r²SCAN gives LaPO4 [P21/c] a formation energy from the elements of -3.3 eV/atom. When LaPO4 (P21/c) is measured, the formation enthalpy is -1912.5 kJ/mol (monoclinic, 298 K).
revPBE+D3 predicts that C15 TaV2 has a formation energy from the elements of -0.1 eV/atom.
optB88-vdW gives AuCu3-type TmIn3 a mean atomic volume of 24 Å^3/atom. In the lab, TmIn3 (Pm-3m) shows a volume of 23.72 Å³/atom (diffraction).
PBE+D3 predicts that PrAlO3 [R-3c] (remark: 4f levels left out) has a calculated E_gap of 4.1 eV.
optB86b-vdW predicts that chalcopyrite CGSe has a compression modulus of 65 GPa. When CuGaSe2 (I-42d) is measured, the bulk modulus is 71 GPa (chalcopyrite).
r2SCAN+D4 predicts that β-Ga2O3 [C2/m] has an a of 12.204 Å, a b of 3.031 Å, a c-axis lattice parameter of 5.795 Å and a lattice parameter β of 103.82 degrees. Measurements on Ga2O3 (C2/m) find a = 4.982, c = 13.433 Å (298 K, on the paper's own axes).
rev-vdW-DF2 predicts that inyoite (CaB3O3(OH)5·4H2O) (remark: it relaxed far from the starting structure) has an a of 8.354 Å, a b of 11.378 Å, a c-axis lattice parameter of 10.925 Å and a lattice parameter β of 113.27 degrees.
optB88-vdW predicts that chalcopyrite silver thioaluminate has a mean atomic volume of 22 Å^3/atom. Experimentally, it has a volume of 20.80 Å³/atom (diffraction).